Within PW91, a (110)-oriented surface of rutile titania (space group P4₂/mnm, tetragonal) (d_slab = 6.4 Å) is found to have a valence band maximum below the vacuum level of 7.34 eV. Experiment gives it an ionisation energy of 7.67 eV (single crystal, (110) face, UPS work function plus XPS valence-band edge).
A nanosheet of BiSb₃Te₆ (space group Cm, monoclinic) (layer number N = 1) was studied in PBE+D3(BJ), where its valence band maximum below the vacuum level equals 4.30 eV.
The (0001) surface of 4H-Ge (space group P63/mmc) (6.7 Å film, hydrogen-capped) was studied in PBE, where its valence band maximum below the vacuum level equals 4.64 eV.
Within PBEsol, a (112̄0)-oriented surface of SrGaAl₂As (space group P3m1, trigonal) (d_slab = 4.2 Å) is found to have a valence band maximum below the vacuum level of 3.96 eV.
Within r²SCAN+rVV10, a (010)-oriented surface of ZnSnAsP (space group Cc, monoclinic) (d_slab = 12.2 Å) is found to have a valence band maximum below the vacuum level of 5.22 eV.
A (010)-oriented surface of Cd₂ZnSeTe₂ (space group Imm2, orthorhombic) (d_slab = 8.8 Å) was studied in LDA, where its valence band maximum below the vacuum level equals 5.43 eV.
The (100) surface of tetragonal WO3 (space group P4/ncc) (8.0 Å film) was studied in PBE, where its valence band maximum below the vacuum level equals 8.56 eV.
Within PBEsol, a (110)-oriented film of gallium bismuthide (around 9 angstroms thick, outermost bismuth swapped out for antimony) is found to have a valence band maximum below the vacuum level of 4.42 eV.
A nanosheet of MoSeTe (space group R3m, rhombohedral) (number of layers: 3) was studied in HSE06@PBE (remark: doubtful), where its valence band maximum below the vacuum level equals 5.46 eV.
A (001)-oriented surface of open-framework silicon (Si24) (space group Cmcm, orthorhombic) (film thickness: 19.0 Å, termination: H) was studied in r2SCAN, where its valence band maximum below the vacuum level equals 4.49 eV.
Within HSE06, a (101̄0)-oriented surface of wurtzite aluminium phosphide (space group P6₃mc, hexagonal) (d_slab = 16.8 Å) is found to have a valence band maximum below the vacuum level of 6.14 eV.
Within r2SCAN, a (001)-oriented surface of CuZn₂As₂O₈ (space group P1̄, triclinic) (d_slab = 6.3 Å) is found to have a valence band maximum below the vacuum level of 7.84 eV.
Within PBE+D3(BJ), a (110)-oriented surface of calcium hydride fluoride (space group F4̄3m, cubic) (d_slab = 11.5 Å) is found to have a valence band maximum below the vacuum level of 4.98 eV.
Within LDA, a (112̄0)-oriented surface of Ga₂AlN₃ (space group P3m1, trigonal) (d_slab = 4.7 Å) is found to have a valence band maximum below the vacuum level of 5.72 eV.
Within PBEsol, a (110)-oriented surface of ordered Sc₀.₆Ga₀.₄N (space group I4/mmm, tetragonal) (d_slab = 6.6 Å) is found to have a valence band maximum below the vacuum level of 3.98 eV.
A (112̄0)-oriented surface of InAlO₃ (space group R3c, rhombohedral) (d_slab = 10.3 Å) was studied in HSE06@PBE, where its valence band maximum below the vacuum level equals 7.85 eV.
A (100)-oriented surface of ordered AlAs₀.₈Sb₀.₂ (space group I4̄m2, tetragonal) (d_slab = 4.1 Å) was studied in HSE06, where its valence band maximum below the vacuum level equals 5.52 eV.
Within PBEsol+D3(BJ), the (010) surface of Cd2ZnS2Se (space group Imm2) (12.1 Å film) is found to have a valence band maximum below the vacuum level of 5.78 eV.
A (001)-oriented surface of baddeleyite-type TaNO (d_slab = 7.7 Å) was studied in PBE, where its valence band maximum below the vacuum level equals 6.90 eV.
Within PBEsol, a neutral tungsten vacancy (V_W) in a sheet of WSSe (supercell of 36 atoms) (remark: doubtful) is found to have a valence band maximum below the vacuum level of 4.91 eV.
A (110)-oriented surface of zinc-blende cadmium telluride (space group F4̄3m, cubic) (d_slab = 9.2 Å) was studied in r2SCAN, where its valence band maximum below the vacuum level equals 5.51 eV. In the lab, the (110) surface of CdTe (F-43m) shows an ionisation energy of 5.78 eV ((110) face, photothreshold).
A nanosheet of rhombohedral bismuth(III) selenide (space group R3̄m, rhombohedral) (number of layers: 2) was studied in r²SCAN+rVV10, where its valence band maximum below the vacuum level equals 5.88 eV.
Within PBE, a (112̄0)-oriented surface of GeSi₂ (space group P3m1, trigonal) (film thickness: 5.9 Å, termination: H) is found to have a valence band maximum below the vacuum level of 4.80 eV.
Within r²SCAN+D3(BJ), a nanosheet of ordered Hf₀.₅Zr₀.₅S₂ (space group C2/m, monoclinic) (layer number N = 1) is found to have a valence band maximum below the vacuum level of 6.74 eV.
The (110) surface of CsKF2 (space group P4/mmm) (11.7 Å film) was studied in RPBE, where its valence band maximum below the vacuum level equals 5.10 eV.
Within r2SCAN, a nanosheet of SnSSe (space group P3m1, trigonal) (number of layers: 3) (remark: doubtful) is found to have a valence band maximum below the vacuum level of 6.57 eV.
Within PBE, the (100) surface of tetragonal SrTiO3 (space group I4/mcm) (5.5 Å film) is found to have a valence band maximum below the vacuum level of 5.50 eV. When SrTiO3 (cubic perovskite, Pm-3m) is measured, the ionisation energy is 7.5 eV ((001) face, photoelectron spectroscopy).
A nanosheet of HfSSe (space group P3m1, trigonal) (layer number N = 1) was studied in r2SCAN (remark: doubtful), where its valence band maximum below the vacuum level equals 6.08 eV.
Within HSE06, a sheet of TiSeS is found to have a valence band maximum below the vacuum level of 6.60 eV.
The (001) surface of NaMgAs (space group P4/nmm) (21.6 Å film) was studied in HSE03, where its valence band maximum below the vacuum level equals 3.25 eV.
A (100)-oriented surface of Pb₃Sn₂SeTe₄ (space group I4mm, tetragonal) (d_slab = 4.5 Å) was studied in PBEsol, where its valence band maximum below the vacuum level equals 4.61 eV.
A (112̄0)-oriented surface of ordered In₀.₅Ga₀.₅N (space group P3m1, trigonal) (d_slab = 8.4 Å) was studied in HSE06@PBE, where its valence band maximum below the vacuum level equals 6.14 eV.